First-principles data

rev-vdW-DF2 predicts that WMo3Te8 (Imm2) (-2.25% uniaxial strain along [100], other dimensions held) has an average nearest-neighbour interatomic distance of 2.721 Å, a shortest center-to-vertex distance in the Mo coordination polyhedron of 2.719 Å and a longest Mo–neighbour distance in the first coordination sphere of 2.737 Å.

DFT (LDA) gives Sc2In2GaN5 (R3m) (+1.5% biaxial strain in the (0001) plane, other dimensions held) a theoretical minimum direct energy gap of 1.850 eV.

optB88-vdW predicts that tetragonal SrCd₂Ge₂ (I4/mmm) has a formation enthalpy of -0.31 eV per atom.

MACE-MPA-0+D3(BJ) (machine-learned potential) predicts that monoclinic ZnGa₆SiN₈ (Pm) has a lowest optical phonon frequency at Γ (imaginary shown as negative) of 100.0 cm⁻¹.

DFT (LDA) gives Pb2AlNbO6 (Pmm2) (+0.75% biaxial strain in the (001) plane) a longest Al–neighbour distance in the first coordination sphere of 1.983 Å and an εzz (z normal to the (001) plane) of -0.694 %.

DFT-r2SCAN predicts that trigonal GeBi₃InTe₇ (P3m1) (remark: doubtful: it includes the strain energy of another functional's geometry) has a formation enthalpy of -0.23 eV per atom.

SevenNet-l3i5 (machine-learned potential) gives trigonal PbSiGe₂ (P3m1) (under uniaxial strain of -1.5% in the [112̄0] direction) a V/N of 27.7 Å3/atom.

DFT-PBE gives tetragonal CaMnSe₃ (I4/m) ((110) in-plane biaxial strain of -0.75%) (remark: not the ground state) a V/N of 22.2 Å3/atom.

DFT-PBEsol gives tetragonal V₂O₅ (I4/mmm) a V/N of 15.2 Å3/atom. Measurements on V2O5 (Pmmn) find a volume of 12.80 Å³/atom (292 K, diffraction).

GW (G₀W₀@PBE) predicts that trigonal LuF₃ (P3̄m1) (under uniaxial strain of -1.2% in the [0001] direction) (remark: doubtful) has a theoretical minimum direct energy gap of 7.534 eV.

DFT-PBE predicts that cubic Pd₂ZnBi (Fm3̄m) has a lowest optical phonon frequency at Γ (imaginary shown as negative) of 73.86 cm⁻¹.

PET-OMat-S (machine-learned potential) gives rhombohedral AuAg (R3̄m) a V/N of 17.8 Å3/atom.

PBE+D3(BJ) predicts that HfSnSSe3 (P3m1) has a formation enthalpy of -0.89 eV per atom.

DFT (LDA) gives trigonal GeSSe (P3m1) a modulus of rigidity (Hill average) of 23.22 GPa, a VRH Young's modulus of 59.04 GPa, an elastic stiffness c11 of 140.4 GPa, an elastic stiffness c12 of 48.18 GPa, an elastic stiffness c13 of 21.40 GPa and an elastic stiffness c33 of 32.63 GPa.

DFT-PBEsol gives MnP-type PtGe (under uniaxial strain of +1% in the [010] direction) a density of states within about 0.2 eV of the Fermi energy of 0.256 states/eV per atom, a strain energy Es of 0.606 meV/atom and a uniaxial stress (+ tensile, − compressive) of 1.008 GPa.

DFT (LDA) predicts that Cr2Tl (I4/mmm) (+1.5% uniaxial strain along [001]) (remark: without LO-TO splitting) has a top zone-centre optical mode of 344 cm⁻¹.

PET-MAD-S 1.6 (machine-learned potential) predicts that rhombohedral In₂Al₅P₂As₅ (R3m) has a modulus of rigidity (Hill average) of 36.56 GPa, a VRH Young's modulus of 92.77 GPa, an elastic stiffness c11 of 121.0 GPa, an elastic stiffness c12 of 42.72 GPa, an elastic stiffness c13 of 34.30 GPa and an elastic stiffness c33 of 137.5 GPa.

PW91 predicts that ZnO (F-43m) has a modulus of rigidity (Hill average) of 41.27 GPa, a VRH Young's modulus of 112.2 GPa, an elastic stiffness c11 of 159.8 GPa, an elastic stiffness c12 of 118.7 GPa and an elastic stiffness c44 of 65.56 GPa. When ZnO (P63mc) is measured, the Young's modulus is 123.5 GPa (ceramic, pore-free). When ZnO (zincite, P63mc) is measured, the shear modulus is 46.3 GPa (single crystal, 298 K, constant electric field).

TPSS predicts that orthorhombic Pb₂InNbO₆ (Amm2) has a theoretical minimum direct energy gap of 2.873 eV.

rev-vdW-DF2 predicts that monoclinic TeMoO₆ (P2₁/m) (fixed WMoO₆ cell) has a theoretical Eg of 0.00 eV.

SCAN gives rhombohedral LaSb₂FeO₆ (R3) a total magnetic moment per atom of 0.50 μ_B/atom.

MACE-MPA-0 (machine-learned potential) gives trigonal Hg₆SeTe₅ (P3m1) a V/N of 36.1 Å3/atom.

DFT-PBEsol predicts that a sheet of WMoS4 has a unit cell dimension a of 3.143 Å, a length of lattice vector b of 5.654 Å, an average nearest-neighbour interatomic distance of 2.402 Å and a distance between the outermost atomic planes of 3.462 Å.

PET-MAD-S 1.6+D3(BJ) (machine-learned potential) predicts that tetragonal ordered Mg₀.₅Zn₀.₅Cl₂ (P4̄m2) (under uniaxial strain of -2% in the [110] direction) has a strain energy Es of 0.362 meV/atom and a uniaxial stress (+ tensile, − compressive) of -0.208 GPa.

MACE-MPA-0 (machine-learned potential) predicts that tetragonal YSc₂InN₄ (P4mm) has an elastic stiffness c44 of 126.2 GPa.

DFT-PBEsol predicts that trigonal ordered CdS₀.₅Te₀.₅ (P3m1) has a unit cell dimension a of 4.346 Å, a c of 7.142 Å, a crystal density of 5.465 g cm⁻³, an average nearest-neighbour interatomic distance of 2.596 Å, a shortest center-to-vertex distance in the Te coordination polyhedron of 2.754 Å and a longest Te–neighbour distance in the first coordination sphere of 2.813 Å.

DFT (LDA) predicts that Sc4InN5 (R-3m) (+1% biaxial strain in the (0001) plane) has an εzz (z normal to the (0001) plane) of -0.524 %.

rVV10+SOC gives cubic ThGa (Pm3̄m) a formation enthalpy of -0.36 eV per atom.

DFT-PBEsol gives orthorhombic ordered Ga₀.₈Al₀.₂As (Imm2) (under uniaxial strain of +1.5% in the [010] direction) a V/N of 23.2 Å3/atom.

WC gives tetragonal MnFe₂Ni₃ (P4/mmm) a density of states within about 0.2 eV of the Fermi energy of 1.077 states/eV per atom, a spin polarisation near the Fermi level of 14.51 % and a largest local spin magnetic moment μ_spin of 2.591 μB.

DFT-PBEsol gives a 2D form of Sb₂S₃ (under an in-plane biaxial strain of -1%) a lowest optical phonon frequency at Γ (imaginary shown as negative) of 56.96 cm⁻¹.

PET-MAD-S 1.6 (machine-learned potential) gives trigonal AuInS₂ (P3m1) a modulus of rigidity (Hill average) of 9.17 GPa, a VRH Young's modulus of 25.85 GPa, an elastic stiffness c11 of 91.11 GPa, an elastic stiffness c12 of 71.49 GPa, an elastic stiffness c13 of 14.84 GPa and an elastic stiffness c33 of 68.25 GPa.